formula	space group	case	theory	remark	highest optical phonon frequency at Γ [cm-1]	experimental value
Sc3C2I	P-3m1, No. 164	-	PBEsol	without LO-TO splitting	577	-
YTaO4	P-4m2	-	MACE-MPA-0 (machine-learned potential)	without LO-TO splitting	655	YTaO4 (C2/c): highest zone-centre phonon 825 cm⁻¹ (powder, Raman at room temperature)
ZrTi2N3	I4/mmm, No. 139	+2% biaxial strain in the (001) plane	PBEsol	without LO-TO splitting	621	-
Al2PSb	P3m1	-3% uniaxial strain along [11-20], other dimensions held	CHGNet 0.3.0 (machine-learned potential)	without LO-TO splitting	368	-
Hf2SnGeO8	Cmmm, No. 65	+1% biaxial strain in the (001) plane, other dimensions held	PBEsol	without LO-TO splitting	756	-
wurtzite CuCl	-	-	PBE	without LO-TO splitting	247	CuCl (F-43m): highest zone-centre phonon 166 cm⁻¹ (4.2 K, inelastic neutron scattering)
Ga4SnO8	C2/m, No. 12	-	GFN1-xTB (tight binding)	without LO-TO splitting	647	-
Heusler VFe2Al	-	-3% uniaxial strain along [001]	LDA	without LO-TO splitting	425	-
Cd5SeTe4	R3m, No. 160	-	MACE-MPA-0 (machine-learned potential)	without LO-TO splitting	173	-
Mg2ZnO3	P-3m1, No. 164	+3% uniaxial strain along [0001]	PBE	without LO-TO splitting	589	-
anti-CdCl2-type Cs2O	-	-	r²SCAN	without LO-TO splitting	281	-
NbMo4	I4/mmm, No. 139	-	MACE-MPA-0 (machine-learned potential)	without LO-TO splitting	207	-
CsCdF3	Pm-3m	-	PBE	doubtful; without LO-TO splitting	341	-
Ca3ZnO4	P-6m2, No. 187	-	MACE-MPA-0 (machine-learned potential)	without LO-TO splitting	522	-
ZrCuSi2	P4/nmm, No. 129	-	PET-MAD-S 1.6 (machine-learned potential)	without LO-TO splitting	365	-
CoPt2Cu	Pmmm, No. 47	-	MACE-MPA-0 (machine-learned potential)	without LO-TO splitting	205	-
SiSn	R-3m, No. 166	-1% biaxial strain in the (11-20) plane	PBE	without LO-TO splitting	445	-
rock-salt ZnO	Fm-3m	-	PBE	without LO-TO splitting	210	ZnO (P63mc): highest zone-centre phonon 551.7 cm⁻¹ (single crystal, 10 K, inelastic neutron scattering)
cubic LaAlO3	Pm-3m, No. 221	-1% biaxial strain in the (111) plane	PET-OMat-S (machine-learned potential)	without LO-TO splitting	672	-
rock-salt BaS	Fm-3m, No. 225	+2% uniaxial strain along [110]	AM05	without LO-TO splitting	155	unstrained BaS (Fm-3m): highest zone-centre phonon 150 cm⁻¹ (infrared reflection TO mode)
BaBe3O4	P-62c	-	r²SCAN	without LO-TO splitting	959	-
TaZrSi2	R-3m, No. 166	-2% biaxial strain in the (0001) plane	PBEsol	without LO-TO splitting	390	-
TaNbSe8	P422	-	PBEsol	without LO-TO splitting	265	-
GdOBr	P4/nmm, No. 129	-3% biaxial strain in the (001) plane, other dimensions held	PBE+D3(BJ)	without LO-TO splitting	541	-
GeSi7	Pmm2	at 2 GPa	PBEsol	without LO-TO splitting	512	-
zinc-blende CdSe	F-43m, No. 216	-	Stillinger-Weber (force field)	without LO-TO splitting	260	zone-centre TO phonon 169 cm⁻¹ (zincblende, 300 K)
β-GaN	-	+1.6% uniaxial strain along [001]	revPBE+D3	without LO-TO splitting	576	unstrained GaN (F-43m): highest zone-centre phonon 552 cm⁻¹
AuPdIn8	C222, No. 21	-	MACE-MPA-0 (machine-learned potential)	without LO-TO splitting	141	-
SrCaAlTaO6	F-43m	-	PET-OMat-S (machine-learned potential)	without LO-TO splitting	860	-
fluorite-type CoSi2	Fm-3m, No. 225	-	r²SCAN	without LO-TO splitting	348	-
Ge3Si	R3m, No. 160	-	LDA	without LO-TO splitting	397	-
PbTiO2Te	P4mm, No. 99	-	SevenNet-l3i5 (machine-learned potential)	without LO-TO splitting	391	-